BaSeI [Immm] / r2SCAN (remark: without LO-TO splitting) / top zone-centre optical mode 279 1/cm
AgCaMgY [F-43m, cubic], +3.6% uniaxial strain along [110] / PET-OMat-S (machine-learned potential) (remark: without LO-TO splitting) / top zone-centre optical mode 222 1/cm
Ga5InSb6 [P3m1, trigonal] / PBEsol (remark: without LO-TO splitting) / top zone-centre optical mode 216 1/cm
Ru, +2% uniaxial strain along [1-100] / r2SCAN (remark: without LO-TO splitting) / top zone-centre optical mode 260 1/cm
A-type Gd2O3, -1.2% biaxial strain in the (10-10) plane / rigid-ion Morse (force field) (remark: without LO-TO splitting) / top zone-centre optical mode 494 1/cm [experimental value: unstrained Gd2O3 (Ia-3): highest zone-centre phonon = 569 cm⁻¹ (powder, Raman)]
SrRhGe3 [I4mm], at 5 GPa / PBEsol (remark: without LO-TO splitting) / top zone-centre optical mode 269 1/cm
CsAlTe2 [I4/mcm] / r2SCAN (remark: without LO-TO splitting) / top zone-centre optical mode 341 1/cm
BaAg2O2 [I41/amd] / HSE06 (remark: without LO-TO splitting) / top zone-centre optical mode 518 1/cm
C5Zr4 [I4/m, tetragonal], on the lattice of Ti4C5 / PBEsol (remark: without LO-TO splitting) / top zone-centre optical mode 749 1/cm
PbSnSSe [R3m] / r2SCAN (remark: without LO-TO splitting) / top zone-centre optical mode 228 1/cm
MgSbSr [I4/mmm, tetragonal], on the lattice of CaMgSb / PBEsol (remark: without LO-TO splitting) / top zone-centre optical mode 260 1/cm
ordered In0.2Ga0.6Al0.2As [R3m, rhombohedral] / PBEsol (remark: without LO-TO splitting) / top zone-centre optical mode 363 1/cm
BeTe [P42/mnm], +2% uniaxial strain along [110], other dimensions held / PBEsol (remark: without LO-TO splitting) / top zone-centre optical mode 501 1/cm [experimental value: BeTe (F-43m): highest zone-centre phonon = 461 cm⁻¹ (film, Raman scattering)]
Na2MgSiTe4 [I-42m] / r2SCAN (remark: without LO-TO splitting) / top zone-centre optical mode 352 1/cm
Li2LuSe4Y [P2/m, monoclinic], on the lattice of Li2LaYSe4 / r2SCAN (remark: without LO-TO splitting) / top zone-centre optical mode 242 1/cm
BiNSr2Zn [P2_1/m, monoclinic] / PBEsol (remark: without LO-TO splitting) / top zone-centre optical mode 606 1/cm
Mg6SnO8 [Fm-3m] / PBEsol (remark: without LO-TO splitting) / top zone-centre optical mode 608 1/cm
AuInTe2 [I-42d, tetragonal] / vdW-DF2 (remark: without LO-TO splitting) / top zone-centre optical mode 138 1/cm
SrBaAgBi [F-43m] / LDA (remark: without LO-TO splitting) / top zone-centre optical mode 102 1/cm
CdCl3Cs2I [I4mm, tetragonal] / PET-MAD-S 1.6 (machine-learned potential) (remark: without LO-TO splitting) / top zone-centre optical mode 216 1/cm
AgAlMg2Se4 [I-42m, tetragonal] / r2SCAN (remark: without LO-TO splitting) / top zone-centre optical mode 357 1/cm
γ-BrCu [F-43m, cubic] / HSEsol (remark: without LO-TO splitting) / top zone-centre optical mode 144 1/cm [experimental value: highest zone-centre phonon = 135 cm⁻¹ (77 K, inelastic neutron scattering)]
B2GeO6Pb [R-3, rhombohedral], on the lattice of CaB2GeO6 / B3LYP (remark: without LO-TO splitting) / top zone-centre optical mode 1308 1/cm
ordered Ga0.25Al0.75P0.75Sb0.25 [Cm, monoclinic], at 1 GPa / HSE06 (remark: without LO-TO splitting) / top zone-centre optical mode 435 1/cm